First-principles data

formula, symmetry, functional, result, experimental value
HgTl, "Pm-3m, no. 221", PBEsol, bulk modulus 37 GPa, -
A15 Mo3Ir, -, LDA, cell volume per atom 14.8 Å3/atom, -
wolframite-type MgMoO4, P2/c, LDA, cell volume per atom 10.5 Å3/atom, "MgMoO4 (C2/m): volume = 13.23 Å³/atom (293 K, diffraction)"
GaAl4As4Sb, "Imm2, no. 44", r2SCAN, cell volume per atom 24.1 Å3/atom, -
Rb2InH5, "I4mm, no. 107", PBEsol, electron effective mass 0.72 m_0, -
MnVSe4, P2/m, rVV10, mean density of states in a window of roughly ±0.4 eV centred on E_F 0.553 states/eV per atom; spin polarization near the Fermi level 50.20 %; highest phonon frequency at q = 0 for the cell used in the calculation 265.1 cm-1; maximum atom-resolved spin moment 3.046 μB; ΔE_mix vs. P-3m1 MnSe2 and P-3m1 VSe2 12.06 meV per atom, -
YCuSTe, "R-3m, no. 166", PET-OMAD-S (machine-learned potential), elastic constant C11 91.95 GPa; elastic constant C12 61.64 GPa; elastic constant C13 49.13 GPa; elastic constant C33 99.27 GPa; elastic constant C44 -117.0 GPa, -
BeZn4S5, "I-4m2, no. 119", PBEsol, "softest optical mode frequency at q = 0 (negative if unstable) 71.18 cm-1; relative permittivity ε_r (electronic contribution, averaged over directions) 5.953; mean phonon thermal conductivity κ_ph at a temperature of 300 K 21.89 W/(m K); lattice contribution to the thermal conductivity normal to the c axis at 300 K 24.34 W/(m K); mean phonon thermal conductivity κ_ph at 300 K, excluding phonon-isotope scattering 23.47 W/(m K); orientationally averaged refractive index in the long-wavelength limit 2.440", -